Calculated properties

When In3AlSb2As2 (space group R3m) (+2.4% biaxial strain in the (0001) plane) is calculated with PBEsol (remark: without LO-TO splitting), the top optical phonon is 331 cm⁻¹.
When LiRbCsSb (space group P21/m) is calculated with r2SCAN+rVV10, the volume is 40 Å³ per atom.
When Zn2HgMg2Se5 (space group I-4m2) is calculated with MN15-L, the hole mass (harmonic mean over directions) is 0.478 m_e.
We ran HSE06 on Zn3CdMgSe5 (space group R3m) and found that its calculated band gap is 2.1 eV.
When Ag2CuAl9 (space group P-3m1) is calculated with r2SCAN, the resistivity at 300 K is 8 μΩ cm.
When Zn2CuNb (space group Cmmm) is calculated with r2SCAN+SOC, the density of states within about 0.4 eV of the Fermi level is 0.388 states/eV per atom.
When LaSb2O4I (space group P4/mmm) is calculated with SevenNet-0 (machine-learned potential), the elastic constant C44 is 5.45 GPa and the Poisson's ratio (Hill average) is 0.335.
When CoN (space group F-43m) is calculated with PBEsol+DMFT, the largest lasting moment of a d shell in the paramagnet is 0.281 μB, the largest instantaneous moment of a d shell is 1.642 μB and the mass enhancement of the quasiparticles is 1.456.
We ran r2SCAN+SOC on Tl2K3RbI6 (space group C2) (remark: doubtful: it includes the strain energy of another functional's geometry) and found that its energy of mixing from K2TlI3 and Rb2TlI3 in the Immm structure is 0.824 meV/atom.
When PtLaSb (space group F-43m) is calculated with r2SCAN, the energy of formation is -1.3 eV per atom.
When NiGe2 (space group Pnnm) (on the lattice of PtGe2) is calculated with PBEsol, the resistivity at 300 K is 30 μΩ cm.
When HfN (Fm-3m) is measured, the volume is 11.53 Å³/atom (diffraction). We ran TM on rock-salt hafnium nitride and found that its volume is 11 Å³ per atom.
When InAuYLi (space group F-43m) is calculated with LDA (remark: doubtful: the gap is so narrow that the bands may be inverted), the mean electron mass is 0.52 electron masses.
We ran LDA on AlAgZr (space group I4mm) and found that its calculated band gap is 0.0 eV.
We ran SevenNet-0 (machine-learned potential) on YSc5O9 (space group P31m) and found that its energy of formation is -3.5 eV per atom.
In the lab, BaTiS3 (quasi-1D hexagonal, P63cm) shows a band gap of 0.35 eV (polarised infrared transmission). When barium titanium sulfide (BaTiS3) (space group P4mm) is calculated with r2SCAN+D3(BJ), the calculated band gap is 0.0 eV.
We ran PET-OMAD-S (machine-learned potential) on Mo4Ru3Al (space group P4/mmm) and found that its shear modulus (Hill average) is 95.51 GPa, its Young's modulus (Hill average) is 253.4 GPa, its elastic constant C11 is 426.1 GPa, its elastic constant C12 is 102.3 GPa, its elastic constant C13 is 209.2 GPa and its elastic constant C33 is 298.3 GPa.
When HgGaS2 (space group I4/mcm) is calculated with PBEsol+D3, the density of states within about 0.2 eV of the Fermi level is 0.302 states/eV per atom.
We ran MACE-MPA-0 (machine-learned potential) on GaCu3Y2 (space group Cm) (remark: without LO-TO splitting) and found that its top optical phonon is 193 cm⁻¹.
We ran r2SCAN+D3(BJ) on GaPS2Se2 (space group C2) and found that its lowest optical phonon at the zone centre (negative if imaginary) is 63.88 cm⁻¹, its mean electronic relative permittivity is 5.973 and its long-wavelength refractive index (mean over directions) is 2.444.
When Cu2MnSiSe4 (space group I-42m) (-0.8% biaxial strain in the (001) plane) is calculated with LDA, the largest spin moment on one atom is 4.066 μB.
When Na2PdH6 (space group Fm-3m) is calculated with PET-MAD-S 1.6 (machine-learned potential), the energy of formation is -0.2 eV per atom.
We ran HSE06 on AuHfSc2 (space group P4/mmm) and found that its bulk modulus is 92 GPa.
We ran r2SCAN+rVV10 on Ge2BiSbSe6 (space group R3) and found that its volume is 27 Å³ per atom.